First-principles data

monoclinic ordered Ge₀.₃Si₀.₇ (Cm), arsenic substituting for silicon (site 6 of 7), 1 in 21 by PBE → lattice constant a 6.839 Å, lattice constant b 3.945 Å, lattice constant c 16.12 Å, mean distance from the doped site to its 4 nearest neighbours 2.474 Å, change in volume per atom 0.415 %
Ag2ZnSiO4 (Pc) by r²SCAN → lattice constant a 5.485 Å, lattice constant b 5.447 Å, lattice constant c 8.792 Å; vs experiment: a = 5.42 Å (powder X-ray diffraction, on the paper's own axes)
ScAlN2 (C2/m), Si substituting for Al, under +1% of biaxial strain in the (001) plane ({311} on the underlying cubic axes), 1 in 8 by PBEsol → lattice constant a 10.13 Å, lattice constant b 3.055 Å, lattice constant c 5.240 Å, mean distance from the doped site to its 6 nearest neighbours 2.026 Å, change in volume per atom -0.086 %
BaCu2As2 (I4/mmm), Pd substituting for Cu, 1 in 10 by PBEsol → lattice constant a 4.204 Å, lattice constant c 11.28 Å, mean distance from the doped site to its 4 nearest neighbours 2.503 Å, change in volume per atom 0.543 %
FeSn2 (I4/mcm) by PBEsol (remark: not the ground state) → lattice constant a 6.434 Å, lattice constant c 5.253 Å, density 8.958 g/cm³, mean distance to the nearest neighbour 2.705 Å, shortest distance between two atoms 2.626 Å; vs experiment: a = 6.539, c = 5.325 Å (diffraction)
monoclinic Cd₂Zn₄S₃Te₃ (Cm) by r²SCAN → lattice constant a 13.85 Å, lattice constant b 4.182 Å, lattice constant c 11.81 Å
MoSTe, bismuth substituting for tellurium in a sheet, 1 in 12 by PBEsol → lattice constant a 3.321 Å, height between the outermost atoms 3.588 Å, mean distance from the doped site to its 3 nearest neighbours 2.866 Å, change in area per atom 0.408 %
PtSSe (P-3m1) by PBE+D3(BJ) → lattice constant a 3.672 Å, lattice constant c 9.519 Å
Mg3Au, (0001) film, about 8 Å thick by PBE → lattice constant a 4.712 Å, mean distance to the nearest neighbour 2.779 Å, height between the outermost atoms 6.908 Å
Ta3Ge2Si4 (C2) by PBE → lattice constant a 4.875 Å, lattice constant b 8.442 Å, lattice constant c 6.665 Å, density 9.693 g/cm³, mean distance to the nearest neighbour 2.599 Å, β of the conventional cell 90.10 °
sillimanite (Al2SiO5) (Pnma), Cr substituting for Si, 1 in 4 by r²SCAN → lattice constant a 7.711 Å, lattice constant b 5.813 Å, lattice constant c 7.533 Å, mean distance from the doped site to its 4 nearest neighbours 1.764 Å, change in volume per atom 1.796 %
Zintl phase NaTl by PBEsol → lattice constant a 7.480 Å; vs experiment: a = 7.473 Å (B32 (NaTl type))
spinel Lu₂CdS₄ by r²SCAN → lattice constant a 11.08 Å; vs experiment: a = 11.045 Å (spinel)
monoclinic Ge₂BiSbTe₅ (Cm), cadmium substituting for antimony, 1 in 4 by PBEsol → lattice constant a 13.41 Å, lattice constant b 6.044 Å, lattice constant c 9.449 Å, mean distance from the doped site to its 6 nearest neighbours 3.010 Å, change in volume per atom -0.636 %
monoclinic HfZr₂TiO₈ (Pm), bismuth substituting for titanium, 1 in 4 by PBE → lattice constant a 5.578 Å, lattice constant b 3.436 Å, lattice constant c 6.577 Å, mean distance from the doped site to its 7 nearest neighbours 2.333 Å, change in volume per atom 3.818 %
monoclinic ZrPtS₂Se₂ (Pm) by rev-vdW-DF2 → lattice constant a 5.919 Å, lattice constant b 3.681 Å, lattice constant c 6.006 Å, density 6.456 g/cm³, mean distance to the nearest neighbour 2.483 Å, β of the conventional cell 92.14 °